PBEsol+U run on M'-GdO4Ta, sheared by +4.5% between the [010] and [100] axes finished: net spin moment = 1.17 μ_B/atom; vs measured: unstrained GdO4Ta (C2/c): saturation moment per atom 1.147 μB (powder, saturating magnetisation at 2 K and 9 T)